With PBEsol, we obtain for In2 Ir1 Li1 (space group Fm3̄m, #225) a lattice parameter a of 6.4456 Å. As measured, In2 Ir1 Li1 (Fm-3m) has a = 6.464 Å (diffraction).

Calculations on polar orthorhombic (Pca21) Hf0.5Zr0.5O2 with Nb on 6.25% of the cation sites and N on 3.12% of the anion sites (stress-free, one quasi-random Hf15Zr15Nb2O62N2 cell) with r2SCAN+rVV10 (remark: not checked against measurements) yield a lattice parameter a of 5.251 Å, a b of 5.029 Å and a lattice constant c of 5.062 Å.

Calculations on (Ca, Ti)-codoped w-GaN with Ca on 16.7% and Ti on 16.7% of cation sites ((0001) film, 0% epitaxial strain, one Ga₃₂Ca₈Ti₈N₄₈ SQS supercell) with PBEsol (remark: not checked against measurements) yield a lattice parameter a of 3.300 Å and a lattice constant c of 5.246 Å.

Calculations on rutile TiO2 ((100) film strained 25% of the way to the lattice of IrO2, space group P42nm, the ideal rutile cell's axes) with PBEsol (remark: not checked against measurements) yield a lattice parameter a of 4.574 Å, a lattice constant b of 4.563 Å, a lattice parameter c of 2.993 Å and a V per formula unit of 31.24 Å3.

Calculations on polar o-Hf₀.₅Zr₀.₅O₂ with 6.25% of the cations replaced by Ga and 1.56% of the O sites left vacant as compensation ((001) film, -3% epitaxial strain, one Hf₁₅Zr₁₅Ga₂O₆₃ SQS supercell) with r²SCAN (remark: not checked against measurements) yield a lattice parameter a of 5.106 Å, a b of 4.887 Å and a lattice constant c of 5.171 Å.

With PBEsol, we obtain for zinc blende GaN with Zn on 12.5% of the cation sites and Si on 12.5% of the cation sites (stress-free, one quasi-random Ga36Zn6Si6N48 cell) (remark: not checked against measurements) a lattice parameter a of 4.464 Å.

Calculations on ZrO₂:(Zn,Mo) in the polar Pca2₁ phase, on 3.12% and 3.12% of cation sites respectively (stress-free, Zr₃₀ZnMoO₆₄ SQS supercell, one configuration) with PBEsol (remark: not checked against measurements) yield a lattice parameter a of 5.254 Å, a b of 5.042 Å and a lattice constant c of 5.066 Å.

Calculations on ZnO (wurtzite), Hf content 2.08% of cation sites, compensating cation vacancies 2.08% of cation sites (stress-free, Zn₄₆HfO₄₈ SQS supercell, one configuration) with r2SCAN+rVV10 (remark: not checked against measurements) yield a lattice parameter a of 3.239 Å and a lattice constant c of 5.178 Å.

With r2SCAN+rVV10, we obtain for rutile TiO2 with 1 In for Ti and 1 Cl for O in 8 formula units (lowest arrangement found, stress-free, space group Cm, the ideal rutile cell's axes a ≤ b) (remark: not checked against measurements) a lattice parameter a of 4.735 Å, a lattice constant b of 4.736 Å, a lattice parameter c of 3.027 Å, a V per formula unit of 33.84 Å3 and a maximum absolute deviation of the lattice angles α, β, γ from 90° of 4.2 °.

With PBEsol, we obtain for polar o-Hf₀.₅Zr₀.₅O₂ with 3.12% of the cations replaced by Zn and 1.56% of the O sites left vacant as compensation ((001) film, 0% epitaxial strain, one Zr₁₆Hf₁₅ZnO₆₃ SQS supercell) (remark: not checked against measurements) a lattice parameter a of 5.236 Å, a b of 5.033 Å and a lattice constant c of 5.069 Å.

Calculations on CoSn-type RhPb with RPBE (remark: the lattice has imaginary phonons at 295 K in one or more functionals) yield a lattice parameter a of 5.7999 Å and a lattice parameter c of 4.5582 Å. As measured, it has a = 5.678, c = 4.428 Å (diffraction).

Calculations on BaTiO₃ (perovskite, 8 f.u. cell, 3 Hf in place of Ti) (SG Cm, 1 SQS, stress = 0, pseudocubic a ≤ b ≤ c) with r2SCAN+rVV10 (remark: not checked against measurements) yield a lattice parameter a of 4.040 Å, a lattice constant b of 4.089 Å, a lattice parameter c of 4.089 Å, a V per formula unit of 67.54 Å3, an average M–X–M angle between connected octahedra of 174.3 ° and a maximum absolute deviation of the lattice angles α, β, γ from 90° of 0.2 °.

Calculations on polar o-HfO₂ with 6.25% of the cations replaced by Y and 1.56% of the O sites left vacant as compensation ((111) film, +3% epitaxial strain, one Hf₃₀Y₂O₆₃ SQS supercell) with PBEsol (remark: not checked against measurements) yield a lattice parameter a of 5.305 Å, a b of 5.102 Å and a lattice constant c of 5.115 Å.

Calculations on cubic Laves phase TiCr₂ with r²SCAN yield a lattice parameter a of 6.822 Å. Experimentally, it has a = 6.993 Å (C15).

Calculations on Ce-doped polar orthorhombic HfO₂ (Pca2₁) with Ce on 6.25% of cation sites ((001) film, +1% epitaxial strain, one Hf₃₀Ce₂O₆₄ SQS supercell) with r²SCAN (remark: not checked against measurements) yield a lattice parameter a of 5.321 Å, a b of 5.109 Å and a lattice constant c of 5.059 Å.

With PBEsol, we obtain for a Ruddlesden-Popper Sr₂TiO₄ supercell (4 f.u.) in which Pb replaces 1 of the Sr atoms (stress-free, space group Cm, the ideal Ruddlesden-Popper cell's axes a ≤ b) (remark: not checked against measurements) a lattice parameter a of 3.874 Å, a lattice constant b of 3.881 Å, a lattice parameter c of 12.543 Å, a V per formula unit of 94.28 Å3, an average M–X–M angle between connected octahedra of 177.9 ° and a maximum absolute deviation of the lattice angles α, β, γ from 90° of 0.5 °.